Simulation summary

## stishovite (SiO₂) (P4₂/mnm), at 2 GPa
PBEsol results
hole mass (harmonic mean over directions): 1.216 m_e
shear modulus (Hill average): 212.7 GPa
Young's modulus (Hill average): 516.9 GPa
elastic constant C11: 432.0 GPa
elastic constant C12: 211.0 GPa
expt.: SiO2 (P42/mnm) at ambient pressure: Young's modulus 536.2 GPa (single crystal, Hill average of measured single-crystal constants); SiO2 (stishovite (rutile structure), P42/mnm) at ambient pressure: C11 453 GPa (298 K), C12 211 GPa (298 K); SiO2 (stishovite, P42/mnm) at ambient pressure: shear modulus 220 GPa